Simulation summary

According to LDA, gamma′-Ni3Al (Pm-3m) has a DOS near E_F (about ±0.2 eV) of 1.078 states/eV per atom, a mean magnitude of the group velocity on the Fermi surface of 2.187 10⁵ m/s, a spin polarisation in the vicinity of the Fermi level of -20.48 % and a highest spin moment of any atom of 0.175 Bohr magnetons. Measurements on it find an ordered moment of 0.075 μB (cubic Cu3Au type (L1_2), for Ni, magnetisation).
At the LDA level, MgScCo4 (F-43m) shows a theoretical band gap E_g of 0.00 eV.
According to BEEF-vdW, PbCdSn2Te4 (P2/m) (-2.4% uniaxial strain along [001], other dimensions held) has an E(ε) − E(0) of 4.142 meV atom⁻¹ and a uniaxial stress (tension positive) of -1.599 GPa.
At the SevenNet-l3i5 (machine-learned potential) level, β-ruthenium tetraphosphide shows a cell volume per atom of 15.8 Å^3/atom. In experiments on RuP4 (P-1), the volume is 15.44 Å³/atom (diffraction).
At the PET-MAD-S 1.6 (machine-learned potential) level, ZnSiP2 (Pna21) shows a minimum optical phonon frequency ω_min at the Γ point (imaginary modes negative) of 86.16 1/cm.
At the r2SCAN level, SrPtTe (I41md) (on the lattice of BaPtTe) shows a minimum optical phonon frequency ω_min at the Γ point (imaginary modes negative) of 21.34 1/cm.
According to DD-RSH-CAM, ordered BaLaAgSe0.5S2.5 (Cm) has a theoretical lowest direct bandgap of 2.635 eV.
According to HSE06, Ni2Ge (P63/mmc) (-2% biaxial strain in the (0001) plane) has a cell volume per atom of 11.2 Å^3/atom.
At the HSE06 level, ordered CdGeAs0.5P1.5 (C2) (+2% uniaxial strain along [100], other dimensions held) (remark: without LO-TO splitting) shows a highest phonon wavenumber at q = 0 (without LO–TO splitting) of 370 1/cm.
According to r2SCAN+D3(BJ), Bi3SbSe2Te4 (R3m) (+0.75% uniaxial strain along [1-100]) has a cell volume per atom of 32.3 Å^3/atom.
At the r2SCAN level, Y2CuO2 (I4/mmm) shows a mass density of 5.144 g/cm³, an average nearest-neighbor distance of 2.439 angstrom, a unit cell dimension a of 3.868 angstrom, a lattice parameter c of 11.80 angstrom and an average nearest-neighbor distance at the 22-coordinate Cu site of 3.555 angstrom.
According to HSE06+BSE, Na2CdCl4 (Cmmm) has a lowest direct exciton binding energy of 1.181 eV and a refractive index at 589 nm including excitonic effects of 1.831.
According to PBEsol, TiRhNi2 (I4/mmm) (at 4.5 GPa) has a DOS near E_F (about ±0.2 eV) of 1.131 states/eV per atom, a mean magnitude of the group velocity on the Fermi surface of 1.872 10⁵ m/s, a spin polarisation in the vicinity of the Fermi level of -28.56 % and a highest spin moment of any atom of 0.280 Bohr magnetons.
According to r2SCAN, MgInBr2Cl (P4/mmm) has a relative permittivity ε_r (electronic contribution, averaged over directions) of 4.124, an orientationally averaged refractive index in the long-wavelength limit of 2.031 and an extraordinary minus ordinary refractive index of 0.024.
At the AM05 level, NiAs-type aluminium arsenide (-1% uniaxial strain along [0001]) shows a DOS near E_F (about ±0.2 eV) of 0.180 states/eV per atom, a mean magnitude of the group velocity on the Fermi surface of 7.182 10⁵ m/s, an E(ε) − E(0) of 0.393 meV atom⁻¹ and a uniaxial stress (tension positive) of -0.946 GPa.
At the WC level, AuCuAl (Ama2) shows a DOS near E_F (about ±0.2 eV) of 0.268 states/eV per atom.
According to HISS, CuRh2Zn (I-4m2) has a cell volume per atom of 13.3 Å^3/atom.
At the PBEsol level, ordered Sr0.25Ca0.75O (Pm-3m) shows a cell volume per atom of 14.4 Å^3/atom.
At the rVV10 level, Ti3Sn2S5Se5 (P3m1) (at 2 GPa) shows a DOS near E_F (about ±0.4 eV) of 0.331 states/eV per atom.
At the HSE12+SOC level, MgLaRh4 (F-43m) shows a theoretical band gap E_g of 0.00 eV.
At the r2SCAN level, MoVC2 (P63/mmc) shows a DOS near E_F (about ±0.2 eV) of 0.726 states/eV per atom.
At the HSE06 level, YMoN3 (Cmcm) shows a theoretical band gap E_g of 1.55 eV.
According to r2SCAN+rVV10, Ni2In (Fd-3m) (on the lattice of Cu2In) has a net magnetic moment μ of 0.20 μB per atom.
According to LDA+U, ordered Cd0.5Zn0.5S0.25Se0.75 (R3m) has an electron band mass of 0.08 mₑ.
At the PBEsol level, SnSi2Ge3 (Cm) (+2% biaxial strain in the (001) plane) shows an E(ε) − E(0) of 7.928 meV atom⁻¹ and an avg. in-plane stress (+ = tension) of 2.611 GPa.
At the SG4 level, palladium diselenide (Pa-3) shows a cell volume per atom of 19.2 Å^3/atom. As measured, PdSe2 (Pbca) has a volume of 21.20 Å³/atom (diffraction).
According to HSE06, AuAg2Zn (I4/mmm) (remark: doubtful: it includes the strain energy of another functional's geometry) has a formation energy of -0.11 eV/atom.
According to LDA, ordered InP0.875As0.125 (F-43m) (remark: doubtful: it includes the strain energy of another functional's geometry) has a formation energy of -0.21 eV/atom.
According to PBEsol+SOC, MgMn3OTe3 (C2) (remark: doubtful: the gap is so narrow that the bands may be crossed or inverted) has a theoretical band gap E_g of 0.06 eV.
At the rev-vdW-DF2 level, Rb3Ag2AuCl6 (C2/m) shows a cell volume per atom of 42.3 Å^3/atom.
At the r2SCAN level, lanthanum oxytelluride (P-3m1) (remark: without LO-TO splitting) shows a highest phonon wavenumber at q = 0 (without LO–TO splitting) of 387 1/cm.
At the LDA level, NbNi4Al5 (P4/mmm) shows a cell volume per atom of 12.3 Å^3/atom.